DFT results

Fe2Co7Ni [P3m1] by r²SCAN -> density of states within about 0.2 eV of the Fermi energy 0.740 states/eV per atom, spin polarisation near the Fermi level -65.79 %, maximum atom-resolved spin moment 2.793 μ_B
Na2LiCo3O6 [C2/m], -3% equibiaxial strain in (001) by PET-OMat-S (machine-learned potential) -> atomic volume 9 Å^3/atom
ordered Mg0.75Cd0.25O [Pm-3m], +2% equibiaxial strain in (001) by GGA-PBEsol -> effective mass of electrons 0.24 m0
Ge5Si3 [P3m1], -1.2% uniaxial strain along [0001] by GGA-PBEsol -> mean strain normal to the load axis 0.191 %
1H-CaAlSi, +1% equibiaxial strain in (0001) by MACE-MPA-0 (machine-learned potential) -> atomic volume 23 Å^3/atom
ordered AlP0.5Sb0.5 [R3m], -0.5% equibiaxial strain in (10-10) by GGA-PBEsol -> lattice parameter c 20.14 angstrom, crystal density 3.507 g/cc, nearest-neighbor distance averaged over all atoms 2.443 angstrom, distance from antimony to the closest atom in its first coordination shell 2.585 angstrom, maximum distance from Sb to its first-shell neighbors 2.648 angstrom, lattice strain perpendicular to the (10-10) planes 0.350 %
HfTiNbN3 [Imm2] by GGA-PBE (remark: doubtful: it includes the strain energy of another functional's geometry) -> E_f -1.5 eV/atom
ordered Ta0.5Nb0.5N [P3m1] by MACE-MPA-0 (machine-learned potential) -> elastic stiffness coefficient c44 42.03 GPa
Hf5CN4 [R-3m], -1.2% equibiaxial strain in (0001) by MS2 -> density of states within about 0.2 eV of the Fermi energy 0.285 states/eV per atom
Pb2PNbO6 [Pmm2] by B3LYP (remark: doubtful: the step to a band edge, which was taken from another method's bands, may not hold here) -> calculated bandgap 1.0 eV
GdScTe2 [R-3m], -0.8% uniaxial strain along [1-100] by GGA-PBEsol -> lattice parameter c 20.78 angstrom, crystal density 7.120 g/cc, nearest-neighbor distance averaged over all atoms 2.950 angstrom, distance from gadolinium to the closest atom in its first coordination shell 3.061 angstrom, maximum distance from Gd to its first-shell neighbors 3.064 angstrom, mean strain normal to the load axis 0.308 %
SnSi4C3Ge2 [P3m1] by GGA-PBEsol -> atomic volume 15 Å^3/atom
monoclinic CuF2 [P21/c], -1.5% uniaxial strain along [001] by GGA-PBE (remark: not the ground state) -> atomic volume 12 Å^3/atom [expt.: unstrained CuF2 (P21/c): volume = 11.57 Å³/atom (diffraction)]
GaBAs2 [R3m], in the unit cell of GaBP2 by GGA-PBE -> calculated bandgap 0.0 eV
Co3Bi2P2 [C2/m] by MACE-MPA-0 (machine-learned potential) -> E_f -0.1 eV/atom
HfZrCN [R3m], -1.5% biaxial strain in the (0001) plane by GGA-PBE -> calculated bandgap 0.0 eV